Formula; Symmetry; measured; Theory; Remark; V/N [A^3/atom]
LaYScTl9; P3m1; -; MACE-MPA-0 (machine-learned potential); -; 27.4
Ga2AlPAs2; I-4m2; -; PET-OMat-S (machine-learned potential); -; 22.7
L12 Pd3Pt; Pm-3m; -; PBEsol; -; 14.6
K2ClI; P4/mmm; -; PBEsol; -; 37.6
MoC; P6_3/mmc; -; PBE; -; 10.5
Ge2N2O; Imm2; Ge2N2O (Cmc21): volume = 13.68 Å³/atom (diffraction); MACE-MPA-0+D3(BJ) (machine-learned potential); -; 13.7
CdHgTe2; P-4m2; -; r²SCAN; -; 35.4
GdCo3Ni2; Cmmm; -; PBEsol; not the ground state; 13.2
NbS2; P-3m1; -; vdW-DF; -; 21.3
In4GaAs2Sb3; Cm; -; PET-MAD-S 1.6 (machine-learned potential); -; 31.1
Fe2SeTe; Pmmn; -; MACE-MPA-0 (machine-learned potential); -; 17.3
Sc2GaAlO6; R3; -; PBE; -; 10.5
CoCuSi2; Pmn21; -; PBE; -; 12.6
CoAl7; P2/m; -; PBEsol; -; 14.8
Hf2SnSiO8; I-4m2; -; PBE; -; 12.2
ZnCdC2O6; R-3; -; PBE+D3; -; 10.7
Mg3ZnSe4; R-3m; -; PBEsol; -; 19.8
Hf3Ge2; P4/mbm; -; PBEsol; -; 18.3
CaBe2Ge2; P4/nmm; volume = 16.03 Å³/atom (diffraction); PET-OMAD-S (machine-learned potential); -; 15.5
SeS2; C2; -; PBE+D3(BJ); doubtful; 23.3
NiAl; R-3m; NiAl (Pm-3m): volume = 11.96 Å³/atom (diffraction); LDA; -; 11.4
hexagonal GdCl3; -; volume = 24.09 Å³/atom (diffraction); PBE; -; 25.1
Ni2Cu3; R-3m; -; PET-OMat-S (machine-learned potential); -; 11.3
MgGeSi2N4; I-4; -; LDA; -; 11.2
Ru2Al3; I4/mmm; -; MACE-MPA-0 (machine-learned potential); -; 13.8
Al2B2N2AsP; Pmm2; -; LDA; -; 14.4
CuPt-ordered InGaP2; -; -; PBE+D3; -; 23.3
wurtzite ZnO; P6_3mc; volume = 11.90 Å³/atom (293 K, diffraction); SevenNet-l3i5 (machine-learned potential); -; 12.4
NiPtCd2Al8; P2/m; -; WC; -; 18.4
AgP2; P2_1/c; volume = 18.76 Å³/atom (diffraction); PBE; -; 19.3
TeSe5; C2; -; PET-MAD-S 1.6 (machine-learned potential); -; 31.1
B1 HfN; -; volume = 11.53 Å³/atom (diffraction); PBEsol; -; 11.4